First-principles data

[LAK] Ge1 Si1 in I-4m2, No. 119: atomic volume = 22.1 Å3/atom
[PET-OMat-S (machine-learned potential)] As1 Nb2 P1 in Pc, No. 7, (001)-plane biaxial strain: -1.5%: atomic volume = 16.8 Å3/atom
[r²SCAN] Bi1 O2 in P4_2/mnm, No. 136: atomic volume = 15.4 Å3/atom; vs measured: Bi1 O2 (P21/m): volume 23.80 Å³/atom (298 K, diffraction)
[PBE+D3] 15R-ZnS in R3m, No. 160: atomic volume = 19.9 Å3/atom; vs measured: volume 19.85 Å³/atom (15-layer polytype, diffraction)
[LDA] thortveitite-type Cd2As2O7: atomic volume = 13.4 Å3/atom; vs measured: volume 13.55 Å³/atom (293 K, diffraction)
[MACE-MPA-0 (machine-learned potential)] 51R-SiC in R3m, No. 160: atomic volume = 10.6 Å3/atom; vs measured: volume 10.34 Å³/atom (51-layer polytype, diffraction)
[PBEsol] Co2 Cu1 Ni1 in Pmm2, No. 25: atomic volume = 10.6 Å3/atom
[PBEsol] NaFeHf2O6 in I-42m (remark: not the ground state): atomic volume = 12.0 Å3/atom
[PBEsol] CuIn2Sn2 in C2/c, +0.5% biaxial strain in the (100) plane: atomic volume = 23.0 Å3/atom
[r²SCAN] B20 CoSi in P2_13, No. 198, at 4 GPa: atomic volume = 10.4 Å3/atom
[PBE] Cd1 Se2 Zn1 in P-4m2, No. 115: atomic volume = 26.6 Å3/atom
[EAM (force field)] Co1 Fe2 Ni1 in P4/mmm, No. 123 (remark: doubtful: it relaxed to a cell whose proportions differ from the given one's by over 8%): atomic volume = 11.5 Å3/atom
[PET-OMAD-S (machine-learned potential)] Nb2TiRe in P2/m, -2.4% biaxial strain in the (001) plane: atomic volume = 15.9 Å3/atom
[PBEsol] Al1 In1 Mg1 O4 in R3m, No. 160, at 4.5 GPa: atomic volume = 10.9 Å3/atom
[r²SCAN] Al2 O6 Pb1 Ti1 in I-42m, No. 121: atomic volume = 10.1 Å3/atom
[GFN1-xTB (tight binding)] cubic GaN, (110)-plane biaxial strain: +3%: atomic volume = 13.5 Å3/atom; vs measured: unstrained GaN (P63mc): volume 11.52 Å³/atom (diffraction)